Simulation summary

## rhombohedral CoNi2Cu2 [R3m], (0001) in-plane biaxial strain of +1%
EAM (force field) results
volume: 11.5 Å^3/atom

## tetragonal Sr2BiNbO6 [P4/mmm]
revPBE results
average DOS within approximately ±0.2 eV of the Fermi level: 0.130 states/eV per atom

## cubic SrI2 [Fm-3m], +3% biaxial strain in (001), no Poisson relaxation
PBE results
reciprocal of the direction-averaged inverse hole effective mass: 0.652 m_0
E_strained − E_unstrained: 10.64 meV/atom
average in-plane stress (σxx + σyy)/2 (tensile > 0): 1.484 GPa

## orthorhombic Ti2SiGe [Pmmm], (001) in-plane biaxial strain of +3%
PBEsol+SOC results
average DOS within approximately ±0.2 eV of the Fermi level: 0.569 states/eV per atom
⟨vF⟩: 4.295 10⁵ m/s

## trigonal GaAl2N3 [P3m1], P3m1 configuration, 33% heteroatomic pairs
HSE06@PBE results
computed min. direct gap: 4.667 eV
observed: GaAl2N3 (alloy, P63mc): band gap 4.87 eV (film, optical transmittance and reflectance)

## TaVC2 [P4/mmm]
PBEsol results
volume: 10.0 Å^3/atom

## monoclinic RbSbO2 [C2/c], at the lattice parameters of CsSbO2
HSE06@PBE results
computed Eg: 3.29 eV

## B2 AlRu [Pm-3m], uniaxial [111] strain of -2%
SevenNet-l3i5 (machine-learned potential) results
E_strained − E_unstrained: 2.750 meV/atom
axial stress under uniaxial loading (tensile positive): -3.434 GPa

## cubic Rb2KAlF6 [Fm-3m]
TPSS results
computed min. direct gap: 6.936 eV

## trigonal CdHgTe2 [P3m1]
PBE results
volume: 36.6 Å^3/atom

## cubic SiC7 [P-43m], (001) in-plane biaxial strain of +1.6%
PBEsol results
E_strained − E_unstrained: 8.301 meV/atom
average in-plane stress (σxx + σyy)/2 (tensile > 0): 12.35 GPa

## MgSnN2 [P3m1], -2% biaxial strain in the (0001) plane
HSE03 results
computed min. direct gap: 0.580 eV
observed: unstrained MgSnN2 (alloy, Fm-3m): band gap 2.3 eV

## Zr3Au [Pm-3n], on the lattice of Ta3Au
PBE results
average DOS within approximately ±0.2 eV of the Fermi level: 0.928 states/eV per atom

## tetragonal Mn4AuZn3 [P4/mmm]
PBE results
computed Eg: 0.00 eV

## monoclinic Ta3VO10 [Pm], external pressure of 5 GPa
PBEsol results
computed Eg: 1.48 eV

## 15R-SiC [R3m]
r2SCAN results
electron effective mass: 0.35 m_0
observed: electron mass 1 m_e (15R)

## In7N2P3As2 [Cm], -1.5% biaxial strain in the (010) plane
PBEsol results
maximum first-shell As–neighbour separation r_max: 2.614 Å
(010) out-of-plane strain: 1.214 %

## cubic Te [Pm-3m], (110) in-plane biaxial strain of -0.75%
MACE-MPA-0 (machine-learned potential) results
E_strained − E_unstrained: 0.513 meV/atom
average in-plane stress (σxx + σyy)/2 (tensile > 0): -0.337 GPa

## orthorhombic Sn2SeTe [Amm2], (001) in-plane biaxial strain of -1.5%
rev-vdW-DF2 results
computed Eg: 0.00 eV

## trigonal WMoSe3Te [P3m1]
LDA results
computed min. direct gap: 1.312 eV

## hexagonal Cr2CO [P-6m2]
MS2 results
remark: doubtful
average DOS within approximately ±0.2 eV of the Fermi level: 0.750 states/eV per atom
⟨vF⟩: 3.602 10⁵ m/s

## rock-salt CaSe
r2SCAN results
reciprocal of the direction-averaged inverse hole effective mass: 0.431 m_0

## monoclinic WP2 [C2/m], (010) in-plane biaxial strain of +0.5%
PBE results
average DOS within approximately ±0.2 eV of the Fermi level: 0.270 states/eV per atom

## monoclinic Li2C3 [C2/m], at the lattice parameters of Li2N3
LDA results
average DOS within approximately ±0.2 eV of the Fermi level: 0.193 states/eV per atom

## orthorhombic Nb2P5 [Pnma], (001) in-plane biaxial strain of +0.5%
PBE results
maximum first-shell Nb–neighbour separation r_max: 3.012 Å
(001) out-of-plane strain: -0.238 %

## hexagonal NaSnN [P63mc], -3% axial strain along [0001] at fixed cross-section
r2SCAN results
computed Eg: 1.61 eV

## tetragonal Ba2SrSn3O9 [P4/mmm]
r2SCAN results
electron effective mass: 0.21 m_0

## trigonal In5GaP6 [P31m]
PBEsol results
bulk modulus B0: 69 GPa

## cubic FeCoPd2 [Fm-3m]
PW91 results
average DOS within approximately ±0.2 eV of the Fermi level: 1.506 states/eV per atom
⟨vF⟩: 2.255 10⁵ m/s
spin polarization near EF: -85.95 %
largest on-site spin moment: 3.006 μB

## hexagonal AuAg3In2 [P-6m2], (0001) in-plane biaxial strain of +2.4%
PBEsol results
unit-cell parameter a: 4.840 Å
c-axis length: 5.656 Å
theoretical density: 10.86 g/cm3
nearest-neighbor distance averaged over all atoms: 2.796 Å
minimum first-shell distance around Ag: 2.794 Å
maximum first-shell Ag–neighbour separation r_max: 3.138 Å

## trigonal WSSe [P-3m1]
PBE+D3(BJ) results
computed min. direct gap: 1.171 eV
observed: WSSe (alloy, P63/mmc): optical gap 1.77 eV (1 layer, micro-photoluminescence peak)

## Cs2AgInCl6 double perovskite
r²SCAN+D3(BJ)+SOC results
remark: doubtful
reciprocal of the direction-averaged inverse hole effective mass: 0.706 m_0